Calculated properties

Q: What does vdW-DF-cx give for KCaI3 (Cmcm)?
A: The ρ$_{calc}$ is 3.90 g cm⁻³ and the energy relative to the most stable decomposition products is -8 meV per atom.
Measurements on KCaI3 (Cmcm) find a density of 3.81 g/cm³.

Task: estimate the r²SCAN+rVV10 result for orthorhombic Sr(OH)F·H$_{2}$O (Pmc2$_{1}$, no. 26).
Answer: ρ$_{calc}$ 3.43 g cm⁻³, energy relative to the most stable decomposition products 21 meV per atom and cohesive energy per atom 4.30 eV/atom

Q: What does r²SCAN+U give for tetragonal FeClF$_{2}$ (P4/mmm, no. 123)?
A: The highest magnetic moment on any atom is 3.96 μ_B, the μ_0M_s is 0.00 T and the lowest energy among non-FM spin configurations, referenced to FM is -146 meV per magnetic atom.

Q: What does r²SCAN+U give for rhombohedral MnV(BO$_{3}$)$_{2}$ (R$\bar{3}$, no. 148)?
A: The calculated band-gap energy is 0.92 eV.

Q: What does PBE give for delta-Ni$_{2}$Al$_{3}$?
A: The net magnetization is 0.00 Bohr magnetons per atom.

Task: estimate the r²SCAN result for α-cristobalite AlPO$_{4}$.
Answer: bulk modulus 12 GPa
In the lab, AlPO4 (berlinite, P3121) shows a bulk modulus of 36 GPa (single crystal, isothermal, K' assumed 4, diamond anvil cell XRD).

Q: What does rev-vdW-DF2 give for monoclinic Mg(OH)Cl (P2$_{1}$/m, no. 11)?
A: The net magnetization is 0.00 Bohr magnetons per atom.

Task: estimate the r²SCAN result for rhombohedral KPO$_{3}$ (R3m, no. 160).
Answer: ΔH$_{f}$ -2.39 eV/atom
As measured, KPO3 (monoclinic, P21/c) has a formation enthalpy of -1246 kJ/mol.

Q: What does PBEsol+DMFT at 600 K with a fixed double counting, paramagnetic give for hexagonal LuCo$_{3}$Cu$_{2}$ (P6/mmm, no. 191) (double counting: fixed, kelvin: 600)?
A: The energy gap from paramagnetic DMFT is 0.0 eV, the m*/m$_{band}$ (DMFT) is 2.4, the linear specific-heat coefficient γ (DMFT, per f.u.) is 101.3 mJ/(mol K²), the maximum single-axis long-lived local moment of the paramagnetic phase from DMFT is 0.8 μ_B and the maximum root-mean-square z component of the instantaneous local moment in DMFT is 1.57 μ_B.

Task: estimate the r²SCAN result for orthorhombic LaRhPtAl (Cmcm, no. 63).
Answer: ρ$_{calc}$ 9.51 g cm⁻³, cohesive energy per atom 5.78 eV/atom and total DOS at the Fermi energy 0.434 per eV per atom

Task: estimate the HSE06 result for orthorhombic Na$_{2}$ZnS$_{2}$ (Ibam, no. 72).
Answer: calculated minimum direct energy gap 3.57 eV

Q: What does r²SCAN+rVV10 give for cubic Rb$_{2}$S?
A: The net magnetization is 0.00 Bohr magnetons per atom.

Task: estimate the r²SCAN result for monoclinic NiReO$_{4}$ (P2$_{1}$/c, no. 14).
Answer: cell volume per atom 10.5 Å³/atom

Task: estimate the r²SCAN+rVV10 result for monoclinic Na$_{2}$CdGeSe$_{4}$ (Pc, no. 7).
Answer: ρ$_{calc}$ 4.01 g cm⁻³, energy relative to the most stable decomposition products 34 meV per atom and cohesive energy per atom 3.12 eV/atom

Q: What does r²SCAN give for cubic Hg$_{3}$O$_{2}$Cl$_{2}$ (I2$_{1}$3, no. 199)?
A: The net magnetization is 0.00 Bohr magnetons per atom.

Q: What does r²SCAN+rVV10 give for monoclinic Cs$_{2}$WS$_{4}$ (Pm, no. 6)?
A: The cell volume per atom is 33.6 Å³/atom.
Measurements on Cs2WS4 (Pnma) find a volume of 33.20 Å³/atom (170 K, diffraction).

Task: estimate the HSE06 result for cubic Cu$_{2}$Mg$_{3}$S$_{4}$ (P$\bar{4}$3m, no. 215).
Answer: calculated band-gap energy 2.43 eV

Q: What does PBE give for Co2TaAl (Fm-3m)?
A: The ΔH$_{f}$ is -0.47 eV/atom.

Task: estimate the the Bethe-Salpeter equation (on r²SCAN's bands) result for orthorhombic LaBiAl$_{2}$O$_{6}$ (Pmc2$_{1}$, no. 26) (gap: HSE06).
Answer: BSE-calculated electron–hole binding energy of the lowest-lying spin-singlet exciton 0.289 eV, splitting between the lowest singlet and the lowest bright exciton 0.000 meV, total oscillator strength density of the lowest-lying bright exciton 0.15 per nm³ and first bright exciton's oscillator strength in its most strongly absorbed polarisation 0.4 per nm³

Q: What does spin-polarised G0W0@HSE06 give for delafossite AgCrO$_{2}$?
A: The energy of the lowest unoccupied d state relative to the CBM (G0W0 on HSE06) is 0.20 eV.

Q: What does r²SCAN+U give for orthorhombic MnTaO$_{3}$F (Pmn2$_{1}$, no. 31)?
A: The net magnetization is 0.00 Bohr magnetons per atom.

Q: What does r²SCAN give for NaAcO2 (Pnma)?
A: The net magnetization is 0.00 Bohr magnetons per atom.

Task: estimate the r²SCAN result for hexagonal CaAg$_{3}$Al$_{2}$ (P6/mmm, no. 191).
Answer: ΔH$_{f}$ -0.24 eV/atom

Q: What does r²SCAN give for hexagonal V$_{2}$CN (P6$_{3}$/mmc, no. 194)?
A: The shear modulus is 222 GPa and the Young's modulus is 543 GPa.

Q: What does r²SCAN give for tetragonal Ti$_{2}$Ru$_{4}$ZnAl (P4/mmm, no. 123)?
A: The net magnetization is 0.00 Bohr magnetons per atom.

Q: What does DD-r²SCANH give for rhombohedral AlP$_{3}$O$_{9}$ (R32, no. 155)?
A: The calculated band-gap energy is 11.25 eV.

Task: estimate the r²SCAN+rVV10 result for MgSiO2(OH)2 (P21/c).
Answer: shear modulus 137 GPa and Young's modulus 334 GPa

Task: estimate the r²SCAN+U result for Ni3O4 (C2/m).
Answer: ΔH$_{f}$ -1.01 eV/atom

Q: What does HSEsol give for orthorhombic CsRb$_{2}$I$_{3}$ (Immm, no. 71)?
A: The cell volume per atom is 51.3 Å³/atom.

Q: What does r²SCAN give for K2PtI6 (P4/mnc)?
A: The cell volume per atom is 38.9 Å³/atom.
Measurements on it find a volume of 37.90 Å³/atom (diffraction).

Q: What does r²SCAN give for tetragonal KRuS$_{2}$ (I$\bar{4}$2d, no. 122)?
A: The net magnetization is 0.00 Bohr magnetons per atom.

Q: What does r²SCAN give for trigonal Lu$_{2}$NSeF (P3m1, no. 156)?
A: The net magnetization is 0.00 Bohr magnetons per atom.